1. Ir2RhCo3(11-20) (space group P3m1, No. 156), slab thickness = 3.9 Å: HSE06 density of states N(E) averaged over approximately EF ± 0.2 eV 0.352 states/eV per atom, near-EF spin polarization 12.57 %, max. atomic spin moment ms 2.284 μB
2. CaAg2Ga(100) (space group Pnma, No. 62), slab thickness = 7.7 Å: LDA computed band gap 0.0 eV
3. Sn2S3Se (space group P3m1, No. 156), neutral Kr_i defect, 24-atom simulation cell, with respect to the elemental phases: r2SCAN+D3(BJ) E_f 2.8 eV
4. CsNaMg2Bi2 (space group P4mm, No. 99): B1WC computed band gap 0.8 eV
5. In6PAs4Sb (space group P3m1, No. 156), Pb_In defect (site 4 of 6), 1 out of 18: HSE06 computed gap between the highest occupied and lowest unoccupied levels 0.000 eV
6. BaSn2Te3 (space group P-1, No. 2): LDA (remark: doubtful) electron effective mass 0.16 m_e
7. K2PuCl6 (space group C2/m), (001) surface, 12.0 Å film: PBEsol (remark: doubtful: the cells may differ in a second way, such as a distortion that only some of them made, so their differences needn't come from the stated change) electron affinity (EA) 5.3 eV
8. monoclinic nickel tungstate, As_W defect, As doping level: 25%: ωB97X (remark: not the ground state; doubtful: the run may have ended in a false, metastable or unconverged electronic or spin state) computed maximum bandgap in the neighbourhood of the Fermi energy 2.105 eV, computed gap between the highest occupied and lowest unoccupied levels 0.000 eV; vs experiment: undoped NiWO4 (monoclinic wolframite, P2/c): band gap = 3.0 eV (powder, 300 K, optical absorption)
9. SnGeIn4Se8 (space group R3m): PBEsol cell length a 8.171 Å, lattice constant c 19.76 Å
10. NbCu2(11-20) (space group P6/mmm, No. 191), slab thickness = 10.6 Å: r2SCAN work function 4.8 eV
11. Ba2SnBi2 (space group P4/mbm), (100) surface, 8.4 Å film: HSE06 work function 2.6 eV
12. TaB (tantalum monoboride) (space group Cmcm, No. 63), Cl_B defect, Cl doping level: 12.5%: PBEsol density of states N(E) averaged over approximately EF ± 0.4 eV 0.328 states/eV per atom
13. Cs2Sr2AsSb (space group P4mm, No. 99), neutral Sr_Cs defect (14-fold site), calculated in a cell of 24 atoms: PBEsol (remark: doubtful) computed maximum bandgap in the neighbourhood of the Fermi energy 0.838 eV
14. SrLaCu2Sb2 (space group P-3m1, No. 164), Ca_La defect, 1 out of 4: PBEsol substitutional energy 0.6 eV
15. Y2NbFeSi2 (space group P-4m2, No. 115), Ru_Fe defect, 1 out of 4: MS1 density of states N(E) averaged over approximately EF ± 0.4 eV 0.748 states/eV per atom, near-EF spin polarization -1.62 %, M_tot per cell 5.094 μB, max. atomic spin moment ms 2.483 μB
16. CaAlSiH(11-20) (space group P3m1, No. 156), slab thickness = 4.1 Å: r2SCAN E_surf 1.0 J m⁻²